Simulation summary

[HSEsol] Sr2Cr3As2O2 (I-4m2), -1% biaxial strain in the (001) plane: computed band gap Eg = 0.00 eV
[r²SCAN+SOC] PtBiTe (#31), same cell size and shape as PtSbTe: computed band gap Eg = 0.00 eV [experiment: unstrained PtBiTe (pyrite type): band gap 0 eV (a metal, no gap)]
[HSE] cuprite Cu2O: computed band gap Eg = 1.96 eV [experiment: band gap 2.1 eV (cuprite)]
[HSE] BeZn5SSe5 (#6), under 1 GPa: computed band gap Eg = 2.82 eV
[HISS] In2Au4PBi (#139) (remark: doubtful: it relaxed to a cell whose proportions differ from the given one's by over 8%): computed band gap Eg = 0.00 eV
[HSE] CaMgSn (#129) (remark: doubtful: the gap is so narrow that the bands may be crossed or inverted): computed band gap Eg = 0.14 eV
[TPSS] K2GeBr4 (#12): computed band gap Eg = 2.49 eV
[DFT-LDA] quaternary Heusler MnCoNiSn, -1% (001) biaxial strain: computed band gap Eg = 0.00 eV
[r²SCAN+SOC] Hf2SnS5Te (#1): computed band gap Eg = 0.44 eV
[HSE] VTa2Nb2 (#12): computed band gap Eg = 0.00 eV
[DFT-LDA] ordered GaAlTe0.5Se2.5 (#8): computed band gap Eg = 0.96 eV
[DFT-LDA] NdHI2 (#194): computed band gap Eg = 0.00 eV
[r²SCAN] half-Heusler YPtSb, ε_[111] = -1.5%, uniaxial: computed band gap Eg = 0.40 eV [experiment: unstrained YPtSb (F-43m): band gap 0.16 eV (high-temperature resistivity)]
[B3LYP] Ba4AsSe2I (P2/m): computed band gap Eg = 1.52 eV
[HSE] CoInSi (#11), +1% (010) biaxial strain: computed band gap Eg = 0.00 eV
[HSE] RbScTe2 (#166): computed band gap Eg = 1.65 eV
[r²SCAN] zinc-blende MgSe, +0.8% (001) biaxial strain: computed band gap Eg = 3.28 eV [experiment: unstrained MgSe (zinc blende, F-43m): band gap 4.05 eV (300 K)]
[DD-RSH-CAM] Ga2Al4P5As (#156): computed band gap Eg = 2.19 eV
[HSE] Ba2BiSbO6 (#12), ε_[100] = +1%, uniaxial: computed band gap Eg = 2.76 eV
[DFT-LDA] CsHF (C2/m), +1.5% uniaxial strain along [100] (remark: doubtful: it relaxed to a cell whose proportions differ from the given one's by over 8%): computed band gap Eg = 5.62 eV
[HSE] Zn3BiClI2 (Pm): computed band gap Eg = 0.80 eV
[GLLB-SC] InAlPAs (R3m), +1% biaxial strain in the (0001) plane: computed band gap Eg = 2.15 eV
[HSE06+D3(BJ)] Sc2SnSi3O11 (P1): computed band gap Eg = 5.29 eV
[GGA-PBEsol] Si6CSn4Ge (#1): computed band gap Eg = 0.00 eV